Computed values

Q: What does DFT-PBE give for NiCoSi2 (Pmn2_1, orthorhombic) (under biaxial strain of -2% in the (100) plane)?
A: The lattice parameter a is 3.274 Å, the b lattice parameter is 5.117 Å, the lattice parameter c is 5.685 Å, the density is 6.060 g cm⁻³, the average nearest-neighbor distance is 2.272 Å and the shortest bond length from Co to its first coordination sphere is 2.286 Å.

Task: estimate the DFT-r2SCAN result for Ga2BP3 (Imm2, orthorhombic) (at 5 GPa).
Answer: lattice parameter a 3.549 Å, b lattice parameter 10.74 Å, lattice parameter c 5.142 Å, density 4.120 g cm⁻³, average nearest-neighbor distance 2.085 Å and shortest bond length from B to its first coordination sphere 1.955 Å

Task: estimate the DFT-r2SCAN result for ThPt2Ge2 (I4/mmm).
Answer: lattice parameter a 4.416 Å, lattice parameter c 9.852 Å, density 13.27 g cm⁻³ and average nearest-neighbor distance 2.659 Å

Task: estimate the DFT-PBE result for Ni5CuFe2 (Pmmm, orthorhombic) (under biaxial strain of -0.5% in the (001) plane).
Answer: lattice parameter a 3.490 Å, b lattice parameter 3.562 Å, lattice parameter c 7.227 Å, density 8.663 g cm⁻³, average nearest-neighbor distance 2.490 Å and shortest bond length from Cu to its first coordination sphere 2.493 Å

Q: What does DFT-PBEsol give for WZrC (Ima2, orthorhombic)?
A: The lattice parameter a is 5.151 Å, the b lattice parameter is 5.532 Å, the lattice parameter c is 5.499 Å, the density is 12.17 g cm⁻³ and the average nearest-neighbor distance is 2.392 Å.

Q: What does DFT-PBEsol give for W4N3 (I4/mmm, tetragonal)?
A: The lattice parameter a is 4.221 Å, the lattice parameter c is 8.591 Å, the density is 16.87 g cm⁻³ and the average nearest-neighbor distance is 2.116 Å.

Task: estimate the PBE+U result for TaFe3Li2O8 (C2/m, monoclinic).
Answer: lattice parameter a 10.46 Å, b lattice parameter 6.019 Å, lattice parameter c 6.098 Å and angle β between the conventional lattice vectors a and c 124.9 °

Q: What does DFT-PBE give for ordered In0.25Ga0.25Al0.5N (P3m1, trigonal)?
A: The lattice parameter a is 3.255 Å, the lattice parameter c is 10.64 Å, the density is 5.010 g cm⁻³ and the average nearest-neighbor distance is 1.947 Å.

Q: What does PBE+D3(BJ) give for 1T-HfS2 (P-3m1) (+0.8% biaxial strain in the (0001) plane)?
A: The lattice parameter a is 3.627 Å, the lattice parameter c is 5.738 Å, the density is 6.162 g cm⁻³, the average nearest-neighbor distance is 2.542 Å, the shortest bond length from Hf to its first coordination sphere is 2.542 Å and the maximum first-shell bond length around hafnium is 2.542 Å.
Measurements on unstrained HfS2 (CdI2 type, P-3m1) find a = 3.635 Å. Measurements on unstrained HfS2 (P-3m1) find a density of 6.03 g/cm³.

Task: estimate the DFT-PBE result for HfTi2CN2 (P3m1, trigonal) (+1% [0001] uniaxial strain).
Answer: lattice parameter a 3.102 Å, lattice parameter c 15.28 Å, density 8.195 g cm⁻³, average nearest-neighbor distance 2.178 Å, shortest bond length from Ti to its first coordination sphere 2.148 Å and maximum first-shell bond length around titanium 2.223 Å

Task: estimate the DFT-PBEsol result for alpha-gallium orthoarsenate.
Answer: lattice parameter a 5.005 Å, lattice parameter c 11.49 Å, density 4.169 g cm⁻³ and average nearest-neighbor distance 1.729 Å
Measurements on it find a = 4.997, c = 11.386 Å (experimental value quoted from Cambon et al.) and a density of 4.2 g/cm³ (hexagonal, calculated from X-ray cell).

Q: What does DFT-r2SCAN give for NiCO3 (R-3c) (no spin)?
A: The lattice parameter a is 4.552 Å, the lattice parameter c is 14.68 Å, the density is 4.491 g cm⁻³ and the average nearest-neighbor distance is 1.444 Å.
When NiCO3 (R-3c) is measured, the density is 4.39 g/cm³ (298 K). When NiCO3 (calcite type, R-3c) is measured, a = 4.598, c = 14.723 Å (299 K, X-ray diffraction).

Task: estimate the DFT-PBE result for MnV3 (Cmmm, orthorhombic) (-1.2% [001] uniaxial strain).
Answer: lattice parameter a 2.938 Å, b lattice parameter 4.263 Å, lattice parameter c 8.044 Å, density 6.849 g cm⁻³, average nearest-neighbor distance 2.451 Å and shortest bond length from Mn to its first coordination sphere 2.410 Å

Q: What does DFT-r2SCAN give for sodium octafluoroprotactinate(V) (Na3PaF8) (I4/mmm, tetragonal) (-1.2% [001] uniaxial strain)?
A: The lattice parameter a is 5.434 Å, the lattice parameter c is 10.69 Å, the density is 4.756 g cm⁻³, the average nearest-neighbor distance is 2.252 Å, the shortest bond length from Pa to its first coordination sphere is 2.206 Å and the maximum first-shell bond length around protactinium is 2.206 Å.
Experimentally, unstrained Na3PaF8 (tetragonal, I4/mmm) has a = 5.487, c = 10.89 Å.

Task: estimate the DFT-r2SCAN result for Mo3Nb3C4 (P4mm, tetragonal) (under biaxial strain of +0.8% in the (001) plane).
Answer: lattice parameter a 3.158 Å, lattice parameter c 12.47 Å, density 8.204 g cm⁻³, average nearest-neighbor distance 2.096 Å, shortest bond length from Nb to its first coordination sphere 2.111 Å and maximum first-shell bond length around niobium 2.234 Å

Q: What does DFT-PBEsol give for molybdenum (Mo) (+1.2% [111] uniaxial strain)?
A: The lattice parameter a is 3.132 Å, the density is 10.37 g cm⁻³, the average nearest-neighbor distance is 2.703 Å, the shortest bond length from Mo to its first coordination sphere is 2.703 Å, the maximum first-shell bond length around molybdenum is 2.741 Å and the mean lateral strain ε_lat is -0.388 %.
Experimentally, unstrained Mo (Im-3m) has a density of 10240 kg/m³, or 10.24 g/cm³. Experimentally, unstrained Mo (bcc, Im-3m) has a = 3.147 Å (powder, 298 K, filings annealed 1000 C for 3 h).

Task: estimate the DFT-r2SCAN result for ordered W0.5Mo0.5GeSi (Amm2, orthorhombic) (under biaxial strain of +1% in the (001) plane).
Answer: lattice parameter a 4.662 Å, b lattice parameter 4.667 Å, lattice parameter c 7.963 Å, density 9.224 g cm⁻³, average nearest-neighbor distance 2.618 Å and shortest bond length from Ge to its first coordination sphere 2.600 Å

Task: estimate the DFT-PBEsol result for ordered CdS0.5Te0.5 (R3m, rhombohedral) (+1% [1-100] uniaxial strain).
Answer: lattice parameter a 4.381 Å, lattice parameter c 42.70 Å, density 5.437 g cm⁻³, average nearest-neighbor distance 2.623 Å, shortest bond length from Cd to its first coordination sphere 2.517 Å and maximum first-shell bond length around cadmium 2.811 Å

Q: What does DFT-PBEsol give for LaYAl2O6 (P4/mmm) (at 5 GPa)?
A: The lattice parameter a is 3.697 Å, the lattice parameter c is 7.390 Å, the density is 6.209 g cm⁻³, the average nearest-neighbor distance is 1.991 Å, the shortest bond length from La to its first coordination sphere is 2.615 Å and the maximum first-shell bond length around lanthanum is 2.650 Å.

Task: estimate the PBE+D3(BJ) result for ReMoW2Te8 (Pm, monoclinic).
Answer: lattice parameter a 6.281 Å, b lattice parameter 3.451 Å, lattice parameter c 13.66 Å, density 9.398 g cm⁻³, average nearest-neighbor distance 2.720 Å and angle β between the conventional lattice vectors a and c 94.28 °

Q: What does DFT-PBE give for Fe3Mo5Zr4 (C2/m, monoclinic)?
A: The lattice parameter a is 9.176 Å, the b lattice parameter is 5.218 Å, the lattice parameter c is 8.998 Å, the density is 8.295 g cm⁻³, the average nearest-neighbor distance is 2.730 Å and the angle β between the conventional lattice vectors a and c is 109.9 °.

Q: What does DFT-PBEsol give for cadmium ferrite (CdFe2O4) (I4_1/amd, tetragonal)?
A: The lattice parameter a is 6.025 Å, the lattice parameter c is 8.932 Å, the density is 5.902 g cm⁻³, the average nearest-neighbor distance is 2.016 Å, the shortest bond length from Fe to its first coordination sphere is 1.993 Å and the maximum first-shell bond length around iron is 2.067 Å.
In the lab, CdFe2O4 (spinel, Fd-3m) shows a density of 5.76 g/cm³ (X-ray density).

Q: What does r2SCAN+D3(BJ) give for SnWS3Te (P3m1, trigonal)?
A: The lattice parameter a is 3.498 Å, the lattice parameter c is 12.57 Å, the density is 6.561 g cm⁻³ and the average nearest-neighbor distance is 2.568 Å.

Q: What does PBE+U give for FeBF5 (P4/n, tetragonal)?
A: The lattice parameter a is 6.630 Å and the lattice parameter c is 3.960 Å.